{"formula": "Ca5VO6", "sg": "#12", "case": "+2% uniaxial deformation along [010]", "xc": "DFT-HSE06", "remark": "not the ground state", "volume [Å³ per atom]": 13}
{"formula": "TaMo4", "sg": "#87", "case": "(001) in-plane biaxial strain of +1.2%", "xc": "DFT-r2SCAN", "volume [Å³ per atom]": 16}
{"formula": "Mg3Hf2TiIr3Al3", "sg": "#44", "case": "(001) in-plane biaxial strain of +1.5%", "xc": "MACE-MPA-0 (machine-learned potential)", "volume [Å³ per atom]": 16}
{"formula": "Be2SnZn2Te5", "sg": "#44", "xc": "DFT-PBEsol", "volume [Å³ per atom]": 27}
{"formula": "CaZnAl4", "sg": "#216", "xc": "DFT (LDA)", "volume [Å³ per atom]": 19}
{"formula": "NbMoN", "sg": "#129", "xc": "rVV10", "volume [Å³ per atom]": 13}
{"formula": "tantalum diboride (TaB2)", "sg": "#59", "xc": "DFT-PBEsol", "volume [Å³ per atom]": 10, "observed": "TaB2 (P6/mmm): volume = 8.90 Å³/atom (diffraction)"}
{"formula": "VH", "sg": "Cccm", "xc": "DFT-r2SCAN", "volume [Å³ per atom]": 8}